Computed values

Calculations on V<sub>2</sub>Rb<sub>3</sub>F<sub>9</sub> in R3m with r²SCAN+U yield a magnetic moment per atom of 0.00 μB per atom. With PBE, we obtain for Mn3N2 in P63/mmc a D<sub>calc</sub> of 6.37 g/cc, a decomposition energy ΔE<sub>d</sub> (compound minus competing phases) of 132 meV per atom, an E<sub>coh</sub> of 4.61 eV per atom and a density of states at the Fermi level of 0.63 per eV per atom. Calculations on FeMnAc<sub>2</sub>O<sub>6</sub> in I4/m with r²SCAN+U yield a computed band-gap energy of 0.64 eV. Calculations on MnNaBO<sub>3</sub> in C2/c with r²SCAN+U yield a computed smallest valence-to-conduction band separation at the same k-point of 3.36 eV. Calculations on Ru<sub>2</sub>ThB<sub>2</sub> in Fddd with r²SCAN yield an incompressibility of 203 GPa. With r²SCAN, we obtain for NbCuO<sub>3</sub> in C2/m (NSP calculation) a computed smallest valence-to-conduction band separation at the same k-point of 1.20 eV. When NbCuO3 (C2/m) is measured, the smallest direct gap is 2.09 eV (powder, diffuse reflectance). With PBE, we obtain for SrGeN<sub>2</sub> in P2<sub>1</sub>/c a mean atomic volume of 15.6 Å3/atom. Calculations on Cr<sub>2</sub>TiH<sub>6</sub> in Immm (NSP calculation) with r²SCAN yield a computed band-gap energy of 0.00 eV. With r²SCAN+rVV10, we obtain for Ba<sub>2</sub>TlBr<sub>5</sub> in I4/mcm a D<sub>calc</sub> of 5.37 g/cc and an E<sub>coh</sub> of 3.88 eV per atom. Calculations on AuCa<sub>2</sub>Sb in Fm-3m with PBE yield a magnetic moment per atom of 0.00 μB per atom. Calculations on BeFeB in Pnma (NSP calculation) with r²SCAN yield a computed band-gap energy of 0.00 eV. With PBE, we obtain for ThOSe in P4/nmm a mean atomic volume of 19.3 Å3/atom. Measurements on it find a volume of 19.10 Å³/atom (diffraction). With r²SCAN+rVV10, we obtain for BeCd<sub>3</sub>S<sub>4</sub> in Pmn2<sub>1</sub> a magnetic moment per atom of 0.00 μB per atom. Calculations on Sn<sub>2</sub>InBr<sub>5</sub> in I4/mcm with HSEsol yield a mean atomic volume of 30.1 Å3/atom. With r²SCAN+rVV10, we obtain for SnGdKTe<sub>4</sub> in P2<sub>1</sub> a formation energy of -0.95 eV per atom. With PBE, we obtain for C38-type AlMnGe an incompressibility of 117 GPa. Calculations on FeCoSe<sub>2</sub> in P-4m2 with r²SCAN+rVV10 yield a computed band-gap energy of 0.09 eV. With vdW-DF3-opt2, we obtain for defect chalcopyrite CdGa2S4 in I-4 a D<sub>calc</sub> of 4.02 g/cc and a decomposition energy ΔE<sub>d</sub> (compound minus competing phases) of -25 meV per atom. In experiments on it, the density is 4.03 g/cm³ (defect chalcopyrite). Calculations on CdMo<sub>2</sub>As<sub>2</sub> in R-3 with r²SCAN+rVV10 yield a magnetic moment per atom of 0.00 μB per atom. Calculations on V<sub>2</sub>RbHTe<sub>2</sub> in P4/mmm with r²SCAN yield a mean atomic volume of 23.8 Å3/atom. With DD-r²SCANH with spin-orbit coupling, we obtain for wolframite-type NbGaO<sub>4</sub> a DD-r²SCANH E<sub>g</sub>(min. direct) − E<sub>g</sub>(fundamental) of 0.13 eV. Calculations on Hg<sub>2</sub>PBrCl in C2/m with r²SCAN yield a formation energy of -0.50 eV per atom. Calculations on scacchite (MnCl<sub>2</sub>) in R-3m with r²SCAN+U+rVV10 yield a D<sub>calc</sub> of 3.05 g/cc and a decomposition energy ΔE<sub>d</sub> (compound minus competing phases) of -522 meV per atom. In the lab, it shows a density of 2.977 g/cm³ (scacchite, 298 K, specific gravity). Calculations on PbF<sub>3</sub> in R-3 with r²SCAN+rVV10 yield a mean atomic volume of 13.5 Å3/atom.